Simulation summary

| formula | symmetry | system | method | remark | result | measured |
|---|---|---|---|---|---|---|
| Fe3Ga2InNb3Ni3 | No. 44 | - | MS-B86bl | - | average DOS within approximately ±0.4 eV of the Fermi level 0.404 states/eV per atom; spin polarization near the Fermi level 19.99 %; highest spin moment of any atom 1.449 Bohr magnetons | - |
| Cu3Au-type Cu3Pt | - | - | DFT-r2SCAN | without LO-TO splitting | highest-frequency Γ mode without LO–TO splitting 237 cm-1 | - |
| AlC2Ti | No. 123 | - | DFT-PBEsol | without LO-TO splitting | highest-frequency Γ mode without LO–TO splitting 600 cm-1 | - |
| CHf2Mg | No. 166 | - | DFT-HSE06 | - | formation energy per atom -0.56 eV atom⁻¹ | - |
| Cd2MgSe4Zn | No. 160 | - | DFT-PBEsol | - | bulk modulus K 53 GPa | - |
| Ag3AlB8 | No. 191 | - | DFT (LDA) | - | volume per atom 9.5 Å³/atom | - |
| Cd2Ge | Fm-3m | - | WC | - | formation energy per atom 0.12 eV atom⁻¹ | - |
| GeSiC | Imm2 | +1.5% uniaxial strain along [100] | PET-OMAD-S (machine-learned potential) | - | frequency of the lowest Γ-point optical mode (negative values denote imaginary frequencies) 126.9 cm-1 | - |
| Ga4ScZr | No. 216 | - | DFT-PBEsol | - | formation energy per atom -0.56 eV atom⁻¹ | - |
| AlTa | No. 71 | - | DFT-r2SCAN | - | average DOS within approximately ±0.2 eV of the Fermi level 0.585 states/eV per atom; ⟨v_F⟩ 5.234 10⁵ m/s; Drude plasma energy ħω_p averaged over directions 5.205 eV; ρ × λ (directional average) 10.85 10⁻¹⁶ Ω m² | - |
| Al2Mg3O6 | No. 160 | on the lattice of Mg3Ga2O6 | DFT (LDA) | - | calculated band gap E_g 3.31 eV | - |
| AgAlAuInS2Se2 | No. 5 | - | DFT-HSE06 | doubtful: the cell and its end members may not have kept one structure | energy of mixing ΔE_mix (reference states: Au2InAlS2Se2 and Ag2InAlS2Se2, both in space group C2) 11.89 meV/atom | - |
| L12 Pt3In | Pm-3m | - | PET-MAD-S 1.6 (machine-learned potential) | - | volume per atom 16.2 Å³/atom | volume 15.86 Å³/atom (diffraction) |
| ordered Cd0.25Hg0.75Te | No. 121 | at 3 GPa | DFT (LDA) | - | volume per atom 32.0 Å³/atom | - |
| TaNb5In2 | I4/mmm | - | PET-OMAD-S (machine-learned potential) | - | Hill shear modulus 56.97 GPa; isotropic Young's modulus in the Voigt–Reuss–Hill (VRH) scheme 150.9 GPa; elastic tensor component C11 241.3 GPa; elastic tensor component C12 89.66 GPa; elastic tensor component C13 108.5 GPa; elastic tensor component C33 196.6 GPa | - |
| La2AgIn3 | P3m1 | at 1.5 GPa | DFT-r2SCAN | - | (V − V_0)/V_0 -2.492 % | - |